First-principles data

hafnium titanium zirconium silicide HfTiZr4Si4 (P4/m), -1% (001) biaxial strain by PET-OMat-S (machine-learned potential) => atomic volume 18 Å³ per atom
WMo2S2Se2Te2 (P3m1), P3m1 atomic arrangement with 0% mixed pairs by sX-LDA => computed band-gap energy 0.0 eV
tin monoxide (SnO) (Pmn2_1) by TASK => computed E_g (direct) 3.184 eV; vs experiment: SnO (P4/nmm): smallest direct gap 2.5 eV
Cd5Hg3Se6Te2 (R3m), uniaxial [1-100] strain of +1.5% by DFT (r2SCAN) => atomic volume 31 Å³ per atom
C20H10N2 (P-1), external pressure of 1.5 GPa by r2SCAN+D3(BJ) => lattice constant a 3.628 Å, unit-cell parameter b 12.30 Å, unit-cell edge length c 13.12 Å, crystal density 1.585 g/cm³, average nearest-neighbour interatomic distance 1.170 Å, minimum first-shell coordination distance d_min of H 1.078 Å; vs experiment: C20H10N2 (P-1): a = 3.79, b = 12.861, c = 13.503 Å (100 K, X-ray diffraction, on the paper's own axes)
La2Co2ZnCd intermetallic (P-3m1) by MACE-MPA-0 (machine-learned potential) (remark: without LO-TO splitting) => highest optical phonon frequency at Γ 213 cm⁻¹
C8H26Al2N4 (P-1) by DFT (LDA) => electron band mass 1.11 m_0
MnGa2SbO8 (Cmmm), at 15 GPa by DFT (r2SCAN) => atomic volume 10 Å³ per atom
potassium nickel lead oxide K2NiPbO4 (P2/m), alternating spin-up and spin-down (100) planes by DFT (r2SCAN) => atomic volume 14 Å³ per atom
titanium orthosilicate (TiSiO4) (Pmmm), -1% (001) biaxial strain by DFT-PBEsol => atomic volume 9 Å³ per atom
VSnS2Se2 (P-3m1), on the lattice of NbSnS2Se2 by vdW-DF-cx => magnetization M 0.2 μB/atom
CBrN (Pmmn), lattice fixed to that of CIN by PBEsol+D3(BJ)-ATM => computed band-gap energy 4.9 eV
In2Rh intermetallic (I4/mcm) by DFT-PBEsol => computed band-gap energy 0.0 eV
LaMn2Sn2 (I4/mmm) by SCAN+rVV10 => magnetization M 0.0 μB/atom
Sr2Ag2ZrSe4S (Cm) by SevenNet-0 (machine-learned potential) => atomic volume 25 Å³ per atom
silica (SiO2) (Ama2) by DFT (r2SCAN) => crystal density 2.182 g/cm³, average nearest-neighbour interatomic distance 1.611 Å, lattice constant a 8.311 Å, unit-cell parameter b 8.812 Å, unit-cell edge length c 4.994 Å, ⟨d_NN⟩ (Si site, 4-fold coordination) 1.612 Å; vs experiment: SiO2 (amorphous, fused silica): density 2.21 g/cm³ (298 K)
titanium(III) oxide (Ti2O3) (Ia-3) by DFT-PBEsol => bulk modulus B_0 206 GPa; vs experiment: Ti2O3 (R-3c): bulk modulus 207.6 GPa (adiabatic)
MgPt4Ni2Pd2 intermetallic (Imm2) by DFT (r2SCAN) => E_f -0.2 eV atom⁻¹
gadolinium fluoride (GdF3) (P6_3/m) by DFT-PBEsol => magnetization M 1.8 μB/atom; vs experiment: GdF3 (Pnma): saturation moment per atom 1.75 μB (powder, 2 K, VSM magnetometry)
TeAsBr (P3m1), lattice fixed to that of TeAsI by evGW0@r2SCAN => computed E_g (direct) 2.013 eV
Ca2MnGe2O7 (P-421m) by PBE+U => E_f -2.6 eV atom⁻¹
tantalum nickel silicide TaNi2Si2 (I4/mmm) by WC => atomic volume 13 Å³ per atom
C6H8N2 (P2_1/c), external pressure of 3 GPa by r2SCAN+D3(BJ) => atomic volume 7 Å³ per atom; vs experiment: C6H8N2 (P21/c) at ambient pressure: volume 9.28 Å³/atom (183 K, diffraction)
YHfFe2CGe2 (Cm) by PBEsol+DMFT => largest screened d-shell local moment in the paramagnetic phase 0.234 μ_B, max. instantaneous d moment 1.739 μ_B, quasi-particle mass in units of the bare band mass 1.237